[revPBE] R8 Si [R-3], Ge substituting for Si (site 2 of 2), 1 in 32 (remark: doubtful: it includes the strain energy of another functional's geometry): substitution energy E_sub = 0.3 eV
[GGA-PBEsol] MgH2WO5 [P-1]: V/N = 12 Å3/atom
[r²SCAN0] dilithium peroxide [P6̄2m], neutral lithium self-interstitial, simulation box of 36 atoms: calculated energy gap between occupied and unoccupied states = 0.000 eV, net spin magnetisation per cell = 1 μB, maximum atom-resolved spin moment = 0.194 μB
[AM05] Mo₃Se₅S, sheet (remark: doubtful): electron affinity χ = 4.0 eV
[GGA-PBEsol] MnNiTiO4 [Imma] (remark: not the ground state): average bond length from Mn to its 6 closest atoms = 2.095 Å
[DFT-LDA] Si3SnC2 [P321]: hole eff. mass (directional harmonic avg.) = 0.321 m0, Voigt–Reuss–Hill shear modulus = 102.5 GPa, Hill-averaged Young's modulus = 248.3 GPa, highest Γ-point phonon frequency of the simulation cell = 921.6 1/cm, VRH Poisson's ratio = 0.212, longitudinal sound velocity vl (polycrystalline) = 7.934 km s⁻¹
[GGA-PBEsol] lead difluoride [Immm], copper-on-lead substitution, doped at 1 in 8, biaxially strained by +1.6% in the (110) plane: maximum atom-resolved spin moment = 0.704 μB
[DFT-LDA] CoPt2NiSi2 [R3m] (remark: doubtful: it includes the strain energy of another functional's geometry): formation energy from the elements = -0.5 eV per atom
[vdW-DF-C09] LaGa₂ [Imma]: V/N = 22 Å3/atom [expt.: LaGa2 (P6/mmm): volume 23.71 Å³/atom (diffraction)]
[GGA-PBEsol] In2SeS, Sb substituting for Se in a sheet, 25% Sb (remark: doubtful): work function = 5.3 eV
[optB86b-vdW] MoSeTe [P6₃mc], sheet, 3L: calculated Eg = 0.2 eV
[GGA-PBEsol] LaScGe(100) slab [I4/mmm], 4.3 Å thick film: work function = 2.9 eV